Simulation summary

Crystal	Symmetry	System	Theory	Remark	Result	observed
wurtzite CdSe	P63mc	-3% biaxial strain in the (0001) plane, other dimensions held	PBEsol	-	average nearest-neighbor distance 2.584 Å; shortest bond length from Cd to its first coordination sphere 2.584 Å; distance from Cd to its farthest first-shell neighbor 2.588 Å	-
TiNbC2	P4/mmm, #123	-	LDA	-	electronic DOS in a window of about ±0.2 eV centered on the Fermi energy 0.313 states/eV per atom; average electron speed at the Fermi level 6.472 10⁵ m/s	-
double perovskite Cs2AgAsBr6	-	-	PBEsol	-	lowest optical phonon frequency at Γ (imaginary shown as negative) 25.86 cm⁻¹	-
Cd4Se3S	Cm	-	vdW-DF-cx	doubtful: it includes the strain energy of another functional's geometry	mixing energy relative to CdSe and CdS in the P63mc structure 4.476 meV atom⁻¹	-
NiAs-type ScTe	P63/mmc	+1.2% uniaxial strain along [0001]	r2SCAN	without LO-TO splitting	maximum zone-center phonon frequency (no LO-TO splitting) 207 cm⁻¹	-
AgScO2	P6_3/mmc, #194	-	GW (G0W0@PBE)	-	calculated direct gap Eg,dir 4.075 eV	-
rocksalt scandium phosphide	-	-	PET-OMAD-S (machine-learned potential)	-	incompressibility 101 GPa	-
Au2PdIn	P3m1, #156	-	PET-OMAD-S (machine-learned potential)	without LO-TO splitting	maximum zone-center phonon frequency (no LO-TO splitting) 206 cm⁻¹	-
Rb4Cl3F	Pm-3m, #221	-	r2SCAN	doubtful: it includes the strain energy of another functional's geometry	mixing energy relative to RbCl and RbF in the Fm-3m structure 67.66 meV atom⁻¹	-
orthorhombic silicon disulfide	-	biaxial ε∥ = +2.4%, (100) plane	PBE+D3(BJ)	-	GH 7.50 GPa; isotropic Young's modulus in the Voigt–Reuss–Hill (VRH) scheme 19.32 GPa; E_strain 5.601 meV atom⁻¹; average in-plane normal stress (+ tensile, − compressive) 1.684 GPa; polycrystalline Poisson's ratio ν (Hill average) 0.288	-
CaMg2Sb2	P-3m1	-	PBEsol	-	elastic Debye temperature θD 286.6 K	-
Hf3ScN4	Pm-3m	-	PET-OMAD-S (machine-learned potential)	-	speed of sound (shear waves, polycrystal) 3.787 km s⁻¹; elastic Debye temperature θD 556.2 K	-
fluorite cadmium(II) fluoride	Fm-3m, #225	-	PBEsol	-	elastic tensor component C44 21.74 GPa; polycrystalline Poisson's ratio ν (Hill average) 0.368; speed of sound (longitudinal, polycrystalline) 4.888 km s⁻¹; speed of sound (shear waves, polycrystal) 2.233 km s⁻¹; elastic Debye temperature θD 317.9 K	C44 = 21.8 GPa, Poisson's ratio = 0.358 (fluorite, 295 K, Hill average of single-crystal constants, ultrasonic pulse), longitudinal speed of sound = 4.829 km/s (fluorite, 295 K, Hill average of single-crystal constants, ultrasonic pulse), transverse speed of sound = 2.26 km/s (fluorite, 295 K, Hill average of single-crystal constants, ultrasonic pulse), Debye temperature = 328 K
Nowotny–Juza lithium zinc phosphide	-	-0.75% uniaxial strain parallel to [111]	PET-OMAD-S (machine-learned potential)	-	E_strain 0.375 meV atom⁻¹; uniaxial stress (tension positive) -1.068 GPa	-
LiCaF3	Pm-3m, #221	-	r²SCAN+D3(BJ)	doubtful: it includes the strain energy of another functional's geometry	formation energy -3.7 eV/atom	-
BeZnSe2	R3m, #160	biaxial ε∥ = +1%, (0001) plane	PBEsol	-	lattice strain perpendicular to the (0001) planes -0.543 %	-
argutite (germania)	-	biaxial ε∥ = -1.2%, (001) plane	rigid-ion Morse (force field)	without LO-TO splitting	maximum zone-center phonon frequency (no LO-TO splitting) 1001 cm⁻¹	unstrained GeO2 (rutile, P42/mnm): highest zone-centre phonon = 870 cm⁻¹ (B2g Raman)
delafossite copper gallium oxide	R-3m, #166	pressurized to 20 GPa	PBEsol	-	cell length a 2.843 Å; unit cell dimension c 16.93 Å; calculated density 6.947 g/cm^3; average nearest-neighbor distance 1.834 Å; shortest bond length from O to its first coordination sphere 1.801 Å; distance from O to its farthest first-shell neighbor 1.933 Å	CuGaO2 (R-3m) at ambient pressure: density = 6.034 g/cm³ (X-ray); CuGaO2 (delafossite, R-3m) at ambient pressure: a = 2.977, c = 17.171 Å
ScAl2GaN4	R-3m	-	PBE	-	direction-averaged hole mass mh (harmonic mean) 0.695 mₑ	-
fluorite-type CoSi2	Fm-3m	-1% uniaxial strain along [001]	PBEsol	-	resistivity–mean free path product in the basal plane 9.121 10⁻¹⁶ Ω m²; ρ0λ along c 9.427 10⁻¹⁶ Ω m²; E_strain 0.581 meV atom⁻¹; uniaxial stress (tension positive) -1.518 GPa	-
chalcopyrite-type LiPN2	-	pressurized to 10 GPa	PBEsol	-	volume change -6.123 %	-
In3PSb2	Imm2, #44	-	LDA	-	formation energy -0.1 eV/atom	-
Nb2GaC MAX phase	P63/mmc	-	LDA	doubtful: it includes the strain energy of another functional's geometry	formation energy -0.6 eV/atom	-
fcc platinum	-	pressurized to 5 GPa	LDA	-	atomic volume 15 Å3/atom	Pt (Fm-3m) at ambient pressure: volume = 15.08 Å³/atom (diffraction)